Calculated properties

r2SCAN gives La2Au4ZnBi (P-3m1) a calculated band gap of 0.00 eV. HSE06 gives Ag4Ge2Te5 (R-3m) a calculated band gap of 0.00 eV. HSE06 gives ZnInF5·7H2O (P-1) a calculated band gap of 6.45 eV. HSE06 gives V2Te2O7F2 (P-1) a calculated band gap of 3.58 eV. HSE06 gives InAl4Se7 (Pmn2_1) a calculated band gap of 1.14 eV. r2SCAN predicts that La2CrO2Se2 (P-1) has a calculated band gap of 0.94 eV. HSE06 gives RbOsF6 (R-3) a calculated band gap of 3.83 eV. HSE06 predicts that CuP4Se3Cl (P2_1/c) has a calculated band gap of 2.50 eV. r2SCAN+U predicts that Rb2NaCeF6 (I4/m) has a calculated band gap of 2.39 eV. HSE06 predicts that YSeF (P2_1/m) has a calculated band gap of 3.05 eV. r2SCAN+rVV10 predicts that AgMg2GaTe4 (I-42m) has a calculated band gap of 1.75 eV. HSE06 gives RbNaPbO3 (C2/c) a calculated band gap of 2.66 eV. HSE06 gives Hf2Sb2S7 (Imm2) a calculated band gap of 1.74 eV. HSE06 predicts that Li2NpSbTe4 (P2/m) has a calculated band gap of 1.16 eV. HSE06 gives Cs2HgSe2 (Pbam) a calculated band gap of 2.85 eV. Measurements on it find a band gap of 2.9 eV (powder, diffuse reflectance). HSE06 gives ZnSnWO6 (P-31c) a calculated band gap of 3.88 eV. r2SCAN predicts that TlSc(CO3)2 (C2/c) has a calculated band gap of 4.20 eV. HSE06 predicts that Rh3Ir (I4/mmm) has a calculated band gap of 0.00 eV. HSE06 gives KLiCrCl6 (C2) a calculated band gap of 1.28 eV. r2SCAN predicts that Dy2Pd2Pb (P4/mbm) (remark: 4f levels left out) has a calculated band gap of 0.00 eV. r2SCAN+U predicts that Cs3Pu2Br9 (P-3m1) has a calculated band gap of 1.99 eV. r2SCAN predicts that Cs2AgPu3O12 (R-3m) has a calculated band gap of 0.86 eV. HSE06 predicts that RbMnCl3 (Pm-3m) has a calculated band gap of 5.36 eV. HSE06 gives CeHf2N4 (Cmcm) a calculated band gap of 0.46 eV. HSE06 gives Na2ErSbS4 (P2/m) (remark: 4f levels left out) a calculated band gap of 2.11 eV. HSE06 predicts that CH5PO3N2 (P-1) has a calculated band gap of 5.78 eV. HSE06 predicts that SrYNiO4 (I4mm) has a calculated band gap of 0.00 eV. HSE06 predicts that Y6RuI10 (P-1) has a calculated band gap of 0.68 eV. HSE06 predicts that monoclinic BaIrO3 (C2/m) has a calculated band gap of 0.53 eV. In the lab, BaIrO3 (9R, C2/m) shows an optical gap of 0.15 eV (single crystal, approximate, gap opening below the 180 K magnetic transition). r2SCAN gives La2Ni4Ga3 (Cmce) a calculated band gap of 0.00 eV. HSE06 predicts that BaAc2ZnO5 (I4/mcm) has a calculated band gap of 4.94 eV. r2SCAN predicts that Fr2Li2GeO4 (P-1) has a calculated band gap of 3.73 eV.